Computed values

With PBEsol, we obtain for Cu2SiO3 (Cmc21) (remark: doubtful: it relaxed to a cell whose proportions differ from the given one's by over 8%) an aggregate shear-wave velocity V<sub>S</sub> of 2.068 km/s and a θ<sub>D</sub> from the mean sound velocity of 304.9 K.

Calculations on Al substituting for Mg in MgYRh (Pnma) (1 in 8) with optB88-vdW (remark: doubtful: it includes the strain energy of another functional's geometry) yield a substitution energy E<sub>sub</sub> of -0.95 eV.

With v2-sregTM, we obtain for TiCuAl<sub>4</sub> (I4/mmm, #139) a DOS within ~0.4 eV of E<sub>F</sub> of 0.791 states/eV per atom.

Calculations on a neutral Bi vacancy defect in AuNiBi (F-43m, #216) (24-atom supercell) with OFR2 yield a DOS within ~0.4 eV of E<sub>F</sub> of 0.654 states/eV per atom.

Calculations on Be<sub>2</sub>CdSe<sub>3</sub>(010) surface (Fdd2, #43) (11.6 Å thick film) with HLE17 yield an electron affinity of 3.96 eV.

Calculations on Mg2Zn4SSe5 (P3m1) with HSE06 yield a ΔE<sub>f</sub> of -1.05 eV/atom.

With PBEsol, we obtain for YPd<sub>3</sub>Au<sub>4</sub>(100) surface (I4/mmm, #139) (4.1 Å thick film) (remark: doubtful) a DOS within ~0.2 eV of E<sub>F</sub> of 0.422 states/eV per atom.

Calculations on a neutral Ge vacancy defect (site 2 of 2) in ScGe<sub>2</sub>TaO<sub>8</sub> (I-4, #82) (24-atom supercell) with r2SCAN yield a total magnetic moment per cell of 4 μB and a largest single-site spin moment (m<sub>max</sub>) of 0.794 μB.

Calculations on W on the Mg site in zinc-blende magnesium selenide (F-43m, #216) (1-in-27 replacement) with r2SCAN yield a total magnetic moment per cell of 4 μB and a largest single-site spin moment (m<sub>max</sub>) of 2.502 μB.

Calculations on a neutral Na vacancy defect in RbNa<sub>2</sub>Au<sub>3</sub>Bi<sub>2</sub> (R-3m, #166) (32-atom host supercell, chemical potentials taken from the elemental phases) with r2SCAN (remark: doubtful) yield a formation energy of 1.25 eV.

Calculations on CaMg<sub>4</sub>Pd<sub>2</sub>(001) surface (P4<sub>2</sub>/mnm, #136) (8.8 Å thick film) with HSE06 (remark: doubtful: it includes the strain energy of another functional's geometry) yield a surface energy σ of 0.91 J m⁻².

Calculations on FePd<sub>5</sub>(010) surface (Cmmm, #65) (11.4 Å thick film) with PBEsol yield an electron work function of 5.04 eV.

Calculations on a neutral In vacancy defect (site 2 of 6) in In<sub>6</sub>NP<sub>2</sub>As<sub>3</sub> (P1, #1) (24-atom host supercell, chemical potentials taken from the elemental phases) with mBEEF (remark: doubtful: it includes the strain energy of another functional's geometry) yield a formation energy of 4.05 eV.

Calculations on Cs<sub>2</sub>LiAlH<sub>6</sub> (Fm-3m, #225) with AM05 yield an elastic modulus C<sub>11</sub> of 24.59 GPa, an elastic modulus C<sub>12</sub> of 25.34 GPa and an elastic modulus C<sub>44</sub> of 28.37 GPa.

Calculations on Mo4Al4B15C (Cm) with r2SCAN yield a lattice parameter a of 10.19 Å, a lattice parameter b of 5.906 Å and a length of lattice vector c of 8.503 Å.

Calculations on Cl on the O site (site 3 of 5) in ZnMoO<sub>4</sub> (zinc molybdate) (C2/m, #12) (1-in-16 replacement) with HSE06 yield a computed largest E<sub>g</sub> near the Fermi energy of 2.585 eV, a computed HOMO-LUMO gap of 2.585 eV and a total magnetic moment per cell of 1 μB. Experimentally, ZnMoO4 (P2/c) has an optical gap of 3.17 eV (at an unstated temperature, by optical absorption, on a powder of microcrystals).

Calculations on TiAuAl(110) surface (I4mm, #107) (6.2 Å thick film) with r²SCAN+rVV10 yield a DOS within ~0.2 eV of E<sub>F</sub> of 0.812 states/eV per atom.

Calculations on the (010) surface of CaYO4 (Cm) (5.6 Å film) with HSE06 yield a DOS within ~0.2 eV of E<sub>F</sub> of 0.584 states/eV per atom.

With optB88-vdW, we obtain for LaYGa<sub>2</sub>(110) surface (P4/mmm, #123) (5.1 Å thick film) an electron work function of 3.18 eV.

Calculations on Ti on the Zr site in ZrRuI<sub>6</sub> (P31m, #157) (1-in-6 replacement) with PET-OMat-S (machine-learned potential) (remark: doubtful: it includes the strain energy of another functional's geometry) yield a substitution energy E<sub>sub</sub> of 0.94 eV.

With HSE06, we obtain for Y<sub>3</sub>ZnGa<sub>2</sub>(110) surface (P4/mmm, #123) (7.4 Å thick film) a computed bandgap of 0.00 eV.

With LDA, we obtain for MoAl<sub>4</sub>(100) surface (I4/m, #87) (9.8 Å thick film) (remark: doubtful: it includes the strain energy of another functional's geometry) a surface energy σ of 2.01 J m⁻².

With r2SCAN, we obtain for a neutral Zn vacancy defect in Hf<sub>4</sub>ZnN<sub>2</sub> (P2<sub>1</sub>/m, #11) (28-atom host supercell, chemical potentials taken from the elemental phases) a formation energy of 1.60 eV.

With HSE06, we obtain for Zr<sub>3</sub>SnO<sub>8</sub> (Immm, #71) a ΔE<sub>f</sub> of -3.12 eV/atom.

Calculations on In<sub>2</sub>Se<sub>3</sub>S<sub>2</sub> (Cm, #8) with rev-vdW-DF2 yield a computed bandgap of 0.71 eV.

With PBEsol, we obtain for Sn2Si7C (R3m) a volume of 20.4 Å^3/atom.

Calculations on Cr2Fe (Fmmm) with SevenNet-0 (machine-learned potential) yield a ΔE<sub>f</sub> of -0.03 eV/atom.

Calculations on O on the Cl site in rock-salt potassium chloride (12.5% O-doped) with r2SCAN yield a lattice parameter a of 6.211 Å, an average distance from the dopant site to its 6 nearest neighbors of 2.990 Å and a relative variation of the volume per atom of -3.744 %.

With PET-OMat-S (machine-learned potential), we obtain for BaYZn2Ge2 (P-3m1) a lowest zone-center optical phonon frequency (negative if imaginary) of 50.78 cm-1.

With PBEsol, we obtain for a neutral W vacancy defect (site 1 of 2) in TiTaW<sub>2</sub>Co<sub>12</sub> (Amm2, #38) (32-atom host supercell, chemical potentials taken from the elemental phases) (remark: doubtful: the cells may be in different spin or electronic states, so their differences needn't come from the stated change) a formation energy of 3.96 eV.

Calculations on IrNi<sub>2</sub>Sb<sub>6</sub> (P-31m, #162) with PBEsol yield a volume of 21.2 Å^3/atom.

With LDA, we obtain for CaZnAsCl (R-3m, #166) a B<sub>0</sub> of 45 GPa.